formula	space group	case	functional	remark	result	experiment
AlGa2N3	Imm2	-	r2SCAN	-	calculated minimum direct band gap 2.937 eV	AlGa2N3 (alloy, P63mc): band gap = 4.09 eV (film, photoluminescence peak)
S5Sn4	I4/m	-	PET-OMAD-S (machine-learned potential)	-	bulk modulus B 52 GPa	-
Au3Bi2SbSn6	C2/m	-	r2SCAN	-	mean atomic volume 26.5 Å³/atom	-
AlPtSi	F-43m	-	PBEsol	doubtful: two programs disagree under PBEsol	λ_ep 0.486	-
CuGeSiTa	P4/nmm	-	MS-B86bl	-	mean density of states in a window of roughly ±0.2 eV centred on E_F 0.221 states/eV per atom	-
CsH3Pd	P6_3/mmc	-	PBEsol	-	formation energy per atom -0.26 eV atom⁻¹	-
Heusler Co2MnSi	Fm-3m	-1% biaxial strain in the (001) plane	r2SCAN	-	magnetization M 1.25 μ_B/atom	unstrained Co2MnSi (Fm-3m): saturation moment per atom = 1.27 μB (ground state)
In2Bi2Se5	P-3m1	-4.5% biaxial strain in the (0001) plane, other dimensions held	SevenNet-0+D3(BJ) (machine-learned potential)	-	minimum optical phonon frequency ω_min at the Γ point (imaginary modes negative) 30.93 cm⁻¹	-